Simulation summary

* VWTaC3 [P3m1, trigonal]: PBEsol energy of formation -0.33 eV per atom
* Cu [Fm-3m]: LDA density of states within about 0.2 eV of the Fermi level 0.288 states/eV per atom, mean Fermi velocity 11.16 10⁵ m/s, shear modulus (Hill average) 62.90 GPa, Young's modulus (Hill average) 169.6 GPa, elastic constant C11 229.3 GPa, elastic constant C12 164.7 GPa [expt.: shear modulus 48.3 GPa (293 K, 99.9% purity), Young's modulus 124 GPa (wire), C11 170 GPa (single crystal, 300 K, ultrasonic pulse-echo), C12 121 GPa (fcc, single crystal, 298 K)]
* cubic perovskite BaZrO3: PBE (remark: without LO-TO splitting) top optical phonon 483 cm⁻¹ [expt.: highest zone-centre phonon 520 cm⁻¹ (cubic perovskite, ceramic, IR spectroscopy)]
* Ru5Rh [P-3m1, trigonal], +1.2% (0001) biaxial strain: AM05 density of states within about 0.4 eV of the Fermi level 0.905 states/eV per atom, energy relative to the unstrained cell 8.448 meV/atom, mean in-plane stress, positive in tension 7.983 GPa
* spinel CdCr2Se4 [Fd-3m], -2% uniaxial strain along [111]: r2SCAN net moment 0.86 μB per atom [expt.: unstrained CdCr2Se4 (spinel, Fd-3m): saturation moment per atom 0.86 μB (4.2 K)]
* TiSiO4 [F-43m, cubic]: PBE (remark: doubtful) hole mass (harmonic mean over directions) 1.652 m_e
* In3B5As8 [Pm, monoclinic]: PET-MAD-S 1.6 (machine-learned potential) shear modulus (Hill average) 25.53 GPa, Young's modulus (Hill average) 59.37 GPa, Poisson's ratio (Hill average) 0.163, longitudinal speed of sound in a polycrystal 3.474 km/s, transverse speed of sound in a polycrystal 2.205 km/s, elastic Debye temperature 267.2 K
* 6H-ZnS, -4.5% (0001) biaxial strain: PBE strain normal to the (0001) plane 2.847 %
* HfNb2TaC4 [R3m, rhombohedral]: PET-OMat-S (machine-learned potential) energy of formation -0.70 eV per atom
* In7AlN8 [Pm, monoclinic], +1% (001) biaxial strain: LDA (remark: doubtful: the gap is so narrow that the bands may be crossed or inverted) calculated smallest direct gap 0.046 eV
* Ba3Fe2Mn3O12 [P-62m, hexagonal]: PBE+U largest spin moment on one atom 3.990 μB
* TiCoIr [Imma]: PBEsol volume 13.6 Å³ per atom
* TiTaRu2 [P4/mmm], +1% biaxial strain in the (001) plane: r2SCAN mean Fermi velocity 3.174 10⁵ m/s, energy relative to the unstrained cell 1.262 meV/atom, mean in-plane stress, positive in tension 1.811 GPa
* Mg5Zn3S4Se4 [Cm, monoclinic]: PET-MAD-S 1.6 (machine-learned potential) energy of formation -1.31 eV per atom
* AuBr, nanosheet, uniaxially strained in-plane by +3%, normal to a shortest lattice vector: WC ionization potential 5.17 eV
* Mg7ZnO8 [Cmmm, orthorhombic], uniaxial strain ∥ [100]: -1.5%: LDA energy relative to the unstrained cell 2.236 meV/atom, uniaxial stress, positive in tension -5.055 GPa
* In4AlP3As2 [R3m, rhombohedral], -2.4% (0001) biaxial strain: PBE (remark: doubtful: the gap is so narrow that the bands may be inverted) mean electron mass 0.04 electron masses
* TaAsCl, sheet, +1.6% uniaxial strain along a shortest lattice vector: PBE (remark: doubtful: the cells may differ in a second way, such as a distortion that only some of them made, so their differences needn't come from the stated change) lowest optical phonon at the zone centre (negative if imaginary) 87.64 cm⁻¹
* double perovskite Cs2AgSbCl6, uniaxial strain ∥ [001]: -2%: PBE density 3.704 g/cm³, mean distance to the nearest neighbour 2.895 Å, shortest distance from Sb to its first shell of neighbours 2.665 Å, longest distance from Sb to its first shell of neighbours 2.678 Å, mean transverse strain 0.775 %
* PtNi2Sn [Fm-3m, cubic]: SevenNet-l3i5 (machine-learned potential) energy of formation -0.23 eV per atom
* Li2TaNbO6 [R-3, rhombohedral], -1.5% (0001) biaxial strain: MACE-MPA-0 (machine-learned potential) energy relative to the unstrained cell 3.986 meV/atom, mean in-plane stress, positive in tension -3.918 GPa
* fluorite-type CoSi2 [Fm-3m, cubic], +3% strain along the [110] axis, no transverse cell relaxation: LDA density of states within about 0.2 eV of the Fermi level 0.345 states/eV per atom, mean Fermi velocity 7.364 10⁵ m/s, energy relative to the unstrained cell 10.25 meV/atom, uniaxial stress, positive in tension 8.977 GPa
* antiperovskite Cr3GaN: PBE energy of formation -0.22 eV per atom
* Ti3Nb3Al2C4 [P3m1, trigonal]: PET-OMAD-S (machine-learned potential) bulk modulus 169 GPa
* TiSi3C4 [P3m1, trigonal]: PBEsol lattice constant a 3.135 Å, lattice constant c 10.31 Å, density 3.408 g/cm³, mean distance to the nearest neighbour 1.901 Å
* ScInN2 [C2/m, monoclinic]: PET-OMAD-S (machine-learned potential) energy of formation -0.91 eV per atom
* HfTiNb2Si8 [Imm2, orthorhombic]: MACE-MPA-0 (machine-learned potential) (remark: without LO-TO splitting) top optical phonon 412 cm⁻¹
* In3GaTe4, sheet, +1.5% biaxial strain in its plane: PBE+D3(BJ) ionization potential 5.34 eV
* ZrNbN2 [Imma, orthorhombic], +1% strain along the [100] axis, no transverse cell relaxation: r2SCAN density of states within about 0.4 eV of the Fermi level 0.391 states/eV per atom, energy relative to the unstrained cell 1.566 meV/atom, uniaxial stress, positive in tension 4.726 GPa
* Hf2N2O [C2/c]: PBEsol volume 12.2 Å³ per atom
* In3Ga2P3As2 [Imm2], -1.5% biaxial strain in the (010) plane: LDA hole mass (harmonic mean over directions) 0.092 m_e, energy relative to the unstrained cell 4.839 meV/atom, mean in-plane stress, positive in tension -2.211 GPa
* WMo3S4Se4 [P3m1, trigonal], applied [11-20]–[1-100] shear of +1.8%: GFN1-xTB (tight binding) energy relative to the unstrained cell 1.107 meV/atom, shear stress 1.065 GPa